When Er2SbO2 [I4/mmm] is calculated with PBEsol, the spin polarisation of the electronic states near the Fermi level is -94.30 % and the max. atomic spin moment ms is 2.740 Bohr magnetons.

We ran HSE06 on Lu3NbN4 [Cmmm] and found that its ΔEf is -1.66 eV per atom.

We ran SevenNet-0 (machine-learned potential) on In3Sc2Os [P4/mmm] and found that its ΔEf is -0.35 eV per atom.

We ran HSE06 on La4Ag3Zn [P4/mmm] (under 4 GPa) (remark: without LO-TO splitting) and found that its highest Γ-point phonon frequency is 134 cm⁻¹.

We ran HSE06 on BeMgSe2 [P-4m2] and found that its calculated direct gap Eg,dir is 3.731 eV.

We ran PBEsol on NiSiGe [Pmn21] (with the lattice vectors of PtSiGe) and found that its DOS within ~0.2 eV of EF is 0.470 states/eV per atom.

We ran rSCAN on TaNbW2 [Fm-3m] and found that its ΔEf is -0.06 eV per atom.

When HfRh2Zn [P4/mmm] is calculated with PBEsol, the ΔEf is -0.82 eV per atom.

When Fr2AuCl5 [P4/mmm] (on the lattice of Fr2CuCl5) is calculated with HSE06, the DOS within ~0.2 eV of EF is 0.370 states/eV per atom.

We ran HISS+SOC on KRhSe2 [R3m] and found that its calculated bandgap is 2.01 eV.

When BaPt3B2 [P6/mmm] is calculated with r²SCAN, the ΔEf is -0.43 eV per atom.

We ran r²SCAN on Be4Te3Se [Amm2] (+2% biaxial strain in the (010) plane) (remark: without LO-TO splitting) and found that its highest Γ-point phonon frequency is 506 cm⁻¹.

When V6C3N [R3] is calculated with HSE06, the calculated bandgap is 0.00 eV.

We ran SevenNet-0 (machine-learned potential) on TaRe3 [P4/nmm] and found that its volume is 15.8 A^3/atom.

We ran HSE06 on Y2PtAg [Fm-3m] and found that its volume is 22.4 A^3/atom.

We ran LDA on Na2NbO3F [I4mm] (remark: doubtful) and found that its average electron effective mass is 0.42 m₀.

When Ag4BC [P4/mmm] is calculated with HISS, the lowest optical phonon frequency at Γ (imaginary shown as negative) is -34.09 cm⁻¹.

When SrRu3Ga2 [P6/mmm] is calculated with r²SCAN (remark: doubtful), the lowest optical phonon frequency at Γ (imaginary shown as negative) is 64.84 cm⁻¹.

We ran LDA on diamond (C) (-2.4% axial strain in the [111] direction) and found that its calculated bandgap is 4.10 eV. In the lab, unstrained C (diamond, Fd-3m) shows a band gap of 5.5 eV (300 K).

When Hf3NbCN3 [I4mm] is calculated with LDA, the DOS within ~0.2 eV of EF is 0.274 states/eV per atom.

We ran PET-OMAD-S (machine-learned potential) on BaYPd2Al4 [Amm2] and found that its lowest optical phonon frequency at Γ (imaginary shown as negative) is 76.50 cm⁻¹.

We ran optPBE-vdW on HfPdGeSi [Pmn21] and found that its ΔEf is -0.38 eV per atom.

We ran r²SCAN on Ba4SeS2Te [Pmmm] (+0.5% axial strain in the [001] direction) and found that its lowest optical phonon frequency at Γ (imaginary shown as negative) is 40.89 cm⁻¹, its ε∞ (isotropic average) is 4.731 and its directionally averaged long-wavelength refractive index is 2.175.

We ran PET-OMat-S (machine-learned potential) on CaSi2Al2 [P4/nmm] and found that its volume is 20.0 A^3/atom. In experiments on CaSi2Al2 (P-3m1), the volume is 21.11 Å³/atom (diffraction).